MgZn (P-6m2), +1.5% biaxial strain in the (0001) plane by r²SCAN -> atomic volume 18 Å³ per atom
V2Mo11Co13 (R-3m) by PBE -> unit cell dimension a 4.760 Å, c lattice constant 50.84 Å
HfZrCrN3 (I4mm) by MACE-MPA-0 (machine-learned potential) (remark: without LO-TO splitting) -> maximum zone-center phonon frequency (no LO-TO splitting) 582 cm⁻¹
CuBiH$_4$ (Cmmm, no. 65), at 3 GPa by LDA -> atomic volume 10 Å³ per atom
WTiO$_4$ (Cmmm, no. 65) by PBE -> DOS near E$_F$ (about ±0.2 eV) 0.626 states/eV per atom
HfTi$_2$V$_2$N$_5$ (R$\bar{3}$m, no. 166) by LDA (remark: doubtful: it includes the strain energy of another functional's geometry) -> formation energy from the elements -2.1 eV/atom
GeSb2SeTe3 (R3m), -1.5% uniaxial strain along [11-20] by rev-vdW-DF2 -> unit cell dimension a 4.220 Å, c lattice constant 40.68 Å, crystallographic density D$_x$ 6.236 g/cc, mean distance to the closest neighbouring atom 2.925 Å, min. Se–1NN distance 2.856 Å, maximum distance from Se to its first-shell neighbors 3.129 Å
In$_2$GaAlAs$_3$P (Cm, no. 8), +1.2% biaxial strain in the (001) plane by PBEsol -> unit cell dimension a 13.80 Å, b 4.167 Å, c lattice constant 7.063 Å, crystallographic density D$_x$ 4.840 g/cc, mean distance to the closest neighbouring atom 2.463 Å, min. P–1NN distance 2.368 Å
Sc$_2$InGaO$_6$ (R3, no. 146), R3 order with 75% unlike pairs by PBE0 (remark: doubtful: it includes the strain energy of another functional's geometry) -> ΔE relative to the R3 ordered structure (100% unlike pairs) -2.598 meV per atom
Pb3HfTi2O9 (Cmmm) by r²SCAN (remark: doubtful) -> effective mass of electrons 0.78 m_0
HfTaC$_2$ (R$\bar{3}$m, no. 166) by WC -> DOS near E$_F$ (about ±0.2 eV) 0.285 states/eV per atom, mean Fermi speed 7.348 10⁵ m/s
Fe6GaAs (P-6m2), no spin by PBEsol -> DOS near E$_F$ (about ±0.2 eV) 2.450 states/eV per atom
SiWO$_5$ (I4mm, no. 107) by CHGNet 0.3.0 (machine-learned potential) (remark: without LO-TO splitting) -> maximum zone-center phonon frequency (no LO-TO splitting) 1198 cm⁻¹
CrMnBi$_2$ (P$\bar{3}$m1, no. 164) by r2SCAN+rVV10 -> calculated energy gap 0.0 eV
tetragonal SrTiO3 (I4/mcm), -0.75% biaxial strain in the (001) plane by PBE -> calculated min. direct gap 2.063 eV; vs measured: unstrained SrTiO3 (perovskite, I4/mcm): band gap 3.26 eV (single crystal, 3 K, optical absorption)
elpasolite caesium lithium yttrium chloride, at 6 GPa by r²SCAN (remark: without LO-TO splitting) -> maximum zone-center phonon frequency (no LO-TO splitting) 339 cm⁻¹
Mn$_6$ZnSnC$_2$ (P4/mmm, no. 123), +3.6% uniaxial strain along [100], other dimensions held by PBEsol (remark: doubtful) -> E$_{strained}$ − E$_{unstrained}$ 17.50 meV per atom
Sn3GeO8 (I-42m), +2.4% biaxial strain in the (001) plane by PET-MAD-S 1.6 (machine-learned potential) -> atomic volume 11 Å³ per atom
zirconium titanate (Cmmm, no. 65), +2% uniaxial strain along [100] by rigid-ion Morse (force field) -> atomic volume 12 Å³ per atom
Ga$_2$AlAs$_3$ (P$\bar{4}$m2, no. 115) by PBEsol -> unit cell dimension a 4.026 Å, c lattice constant 17.04 Å, crystallographic density D$_x$ 4.705 g/cc, mean distance to the closest neighbouring atom 2.461 Å, min. Al–1NN distance 2.459 Å, maximum distance from Al to its first-shell neighbors 2.459 Å
chalcopyrite zinc tin diarsenide, at 6 GPa by r2SCANh -> calculated min. direct gap 1.055 eV; vs measured: ZnSnAs2 (chalcopyrite, I-42d) at ambient pressure: band gap 0.73 eV (300 K)
GaB2N3 (Imm2), -1.6% biaxial strain in the (001) plane by GW (G0W0 from PBEsol) -> calculated min. direct gap 4.652 eV
B-niobia (C2/c, no. 15) by PBEsol -> effective mass of electrons 1.14 m_0; vs measured: Nb2O5 (α): electron mass 4 m_e (oxygen-deficient, n-type, Seebeck effect)
2H-copper(I) gallium oxide by PBE0 -> calculated energy gap 2.9 eV; vs measured: CuGaO2 (Pna21): band gap 1.47 eV (powder, diffuse reflectance absorption edge)
SiGe (Cm, no. 8), -0.8% uniaxial strain along [010] by GFN1-xTB (tight binding) -> E$_{strained}$ − E$_{unstrained}$ 0.521 meV per atom, tension-positive uniaxial stress -0.908 GPa
Ge$_3$Si$_3$N$_8$ (R3, no. 146), -3.6% biaxial strain in the (0001) plane by HSE06@PBE -> calculated min. direct gap 4.835 eV
Lu$_3$ZrTe$_4$ (Pm$\bar{3}$m, no. 221) by PET-OMAD-S (machine-learned potential) -> formation energy from the elements -0.9 eV/atom
W4MnFeB4 (P4/m) by LDA (remark: doubtful: it includes the strain energy of another functional's geometry) -> formation energy from the elements -0.5 eV/atom
WMo3S6Se2 (Pm), +1% uniaxial strain along [010] by r2SCAN+D3(BJ) -> harmonic mean of the directional hole effective masses 0.740 m_0, E$_{strained}$ − E$_{unstrained}$ 1.115 meV per atom, tension-positive uniaxial stress 2.029 GPa
CaCoNiSb2 (I-4m2) by MACE-MPA-0 (machine-learned potential) -> atomic volume 20 Å³ per atom
Hf2TiSe4Te2 (P3m1), +2.4% biaxial strain in the (0001) plane, other dimensions held by r2SCAN+D3(BJ) (remark: doubtful) -> DOS near E$_F$ (about ±0.2 eV) 0.098 states/eV per atom
2H-aluminum monophosphide by GW (G0W0 from PBE) -> calculated min. direct gap 3.449 eV; vs measured: AlP (F-43m): smallest direct gap 3.62 eV